Computed values

Ba2AcN2Cl (Cm) by HSE06 -> calculated band gap Eg 1.5 eV
CsRbSn2Br6 (Amm2) by HSE06 -> calculated band gap Eg 1.1 eV
Cs2GeI4 (Fmm2) by r2SCAN+rVV10 -> calculated band gap Eg 1.1 eV
PtTiO4 (I41md) by DD-r2SCANH with spin-orbit coupling -> calculated band gap Eg 2.1 eV
Sr(OH)2 (Pnma) by HSE06 -> calculated band gap Eg 5.9 eV
Pt3InH (Pm-3m) by r2SCAN -> calculated band gap Eg 0.0 eV
ZnMoO4 (Fd-3m) by HSE06 -> calculated band gap Eg 5.5 eV [experimental value: ZnMoO4 (wolframite, P2/c): band gap 3.22 eV]
RbBeBr3 (R3m) by HSE06 -> calculated band gap Eg 5.3 eV
HfReBeB (Amm2) by r2SCAN -> calculated band gap Eg 0.0 eV
NaMgSb (F-43m) by r2SCAN -> calculated band gap Eg 1.7 eV
elpasolite Cs2NaScBr6 (Fm-3m) by HSE06 -> calculated band gap Eg 4.5 eV
ZnGaSiN3 (Cc) by HSE06 -> calculated band gap Eg 4.3 eV
GdFeO3-type BaZrS3 by HSE06 -> calculated band gap Eg 1.8 eV [experimental value: band gap 1.83 eV (distorted perovskite, powder, diffuse reflectance and transmittance)]
γ-P3N5 by HSE06 -> calculated band gap Eg 4.2 eV [experimental value: P3N5 (amorphous): optical gap 5.1 eV (film, approximate value)]
Al2TeS4 (I4/m) by r2SCAN+rVV10 -> calculated band gap Eg 1.9 eV
stillwellite-type BaBPO5 by r2SCAN -> calculated band gap Eg 6.4 eV
ordered Sn0.5Si0.5F3 (P3) by HSE06 -> calculated band gap Eg 6.2 eV
RuPo2 (Pa-3) by r2SCAN -> calculated band gap Eg 0.2 eV
MoGa2Al3 (P6322) by r2SCAN -> calculated band gap Eg 0.0 eV
AuAlS2 (Ibam) by HSE06 -> calculated band gap Eg 2.1 eV
RbNbWO6 (Imma) by HSE06 -> calculated band gap Eg 4.1 eV
Cs2Ga2As2O7 (Imm2) by HSE06 -> calculated band gap Eg 4.9 eV
Cs2HBr3Cl2 (R-3m) by r2SCAN -> calculated band gap Eg 2.4 eV
InGaS3 (Ama2) by HSE06+D3 -> calculated band gap Eg 2.7 eV [experimental value: InGaS3 (P61): band gap 2.73 eV (imaging spectroscopic ellipsometry)]